Calculated properties

1. NaLiMgSe2 (space group I-4m2, no. 119): TM average volume per atom 22.4 Å^3/atom
2. zircon-type LuVO4, (001) in-plane biaxial strain of +0.8%: DFT-LDA computed minimum direct band gap 2.931 eV; vs measured: unstrained LuVO4 (I41/amd): band gap 3.76 eV (optical absorption)
3. WCu4 (space group I4/m, no. 87): DFT-LDA average volume per atom 11.9 Å^3/atom
4. ScBiOS2 (space group Ima2, no. 46): DSH computed VBM–CBM gap 1.89 eV
5. BaB2GeO6 (space group R-3), -0.75% uniaxial strain along [0001]: DFT (PBEsol) lowest optical phonon frequency at Γ (imaginary shown as negative) 101.6 1/cm, mean high-frequency relative permittivity 3.358, zero-frequency electronic refractive index (directional average) 1.833, birefringence (ne − no) -0.115
6. Ti2MoCu (space group Fm-3m, no. 225): EAM (force field) lowest optical phonon frequency at Γ (imaginary shown as negative) 193.3 1/cm
7. Ru7Rh (space group Fm-3m, no. 225): PET-OMat-S (machine-learned potential) E_f 0.10 eV per atom
8. KCaCO3F (space group P-6m2, no. 187): hybrid DFT (HSE06) computed minimum direct band gap 6.109 eV